{"compound": "monoclinic Au4AgIn", "space_group": "No. 12", "system": "under uniaxial strain of -1.6% in the [001] direction", "method": "HSE", "lowest optical phonon at the zone centre (negative if imaginary) [cm⁻¹]": 39.84}
{"compound": "hexagonal Sc3Y2GaN6", "space_group": "No. 187", "method": "OFR2", "formation energy [eV per atom]": -1.61}
{"compound": "trigonal MgSnSe2", "space_group": "No. 156", "method": "r²SCAN", "formation energy [eV per atom]": -0.88}
{"compound": "orthorhombic MoPAs", "space_group": "No. 36", "method": "BEEF-vdW", "density of states within about 0.2 eV of the Fermi level [states/eV per atom]": 0.182}
{"compound": "trigonal SrPtTeO6", "space_group": "No. 149", "system": "-3% (0001) biaxial strain", "method": "r²SCAN", "lowest optical phonon at the zone centre (negative if imaginary) [cm⁻¹]": 125.0, "mean electronic relative permittivity": 3.930, "long-wavelength refractive index (mean over directions)": 1.982, "birefringence (extraordinary less ordinary index)": -0.331}
{"compound": "tetragonal Zn2GeSiAs4", "space_group": "No. 82", "method": "PBE0", "calculated smallest direct gap [eV]": 2.146}
{"compound": "triclinic CaGe2O5", "system": "+2% (100) biaxial strain", "expt.": "unstrained CaGe2O5 (P-1): volume 11.35 Å³/atom (diffraction)", "method": "PET-OMat-S (machine-learned potential)", "volume [Å³ per atom]": 12.2}
{"compound": "monoclinic BaSrSb2As2", "space_group": "No. 6", "method": "r²SCAN", "formation energy [eV per atom]": -0.91}
{"compound": "tetragonal BaPb2SnTe4", "space_group": "No. 123", "method": "GGA-PBEsol", "hole mass (harmonic mean over directions) [m_e]": 0.171, "shear modulus (Hill average) [GPa]": 20.25, "Young's modulus (Hill average) [GPa]": 51.98, "elastic constant C11 [GPa]": 72.24, "elastic constant C12 [GPa]": 45.19}
{"compound": "orthorhombic SnHg2Cd2S5", "space_group": "No. 44", "method": "r²SCAN", "lowest optical phonon at the zone centre (negative if imaginary) [cm⁻¹]": -48.53}
{"compound": "CsBiF4", "space_group": "P4/mmm", "method": "SevenNet-l3i5 (machine-learned potential)", "volume [Å³ per atom]": 19.2}
{"compound": "SiSn", "space_group": "Cm", "method": "HSEsol", "volume [Å³ per atom]": 26.2}
{"compound": "ZrFeIrIn", "space_group": "F-43m", "system": "on the lattice of TiFeIrIn", "method": "GGA-PBEsol", "density of states within about 0.2 eV of the Fermi level [states/eV per atom]": 0.187, "mean Fermi velocity [10⁵ m/s]": 2.739, "largest spin moment on one atom [μB]": 0.000}
{"compound": "rhombohedral AlSiP", "space_group": "No. 160", "method": "GGA-PBEsol", "shear modulus (Hill average) [GPa]": 49.00, "Young's modulus (Hill average) [GPa]": 123.8, "elastic constant C11 [GPa]": 159.4, "elastic constant C12 [GPa]": 56.72, "elastic constant C13 [GPa]": 42.66}
{"compound": "cubic BeTe", "space_group": "No. 216", "system": "+2.25% shear, axes [110] and [001]", "expt.": "unstrained BeTe (F-43m): smallest direct gap 4.1 eV (298 K)", "method": "HSE", "calculated smallest direct gap [eV]": 4.240, "energy relative to the unstrained cell [meV/atom]": 1.852, "shear stress [GPa]": 1.205}
{"compound": "CrPt5", "space_group": "P4/mmm", "method": "AM05", "remark": "doubtful: it includes the strain energy of another functional's geometry", "formation energy [eV per atom]": -0.08}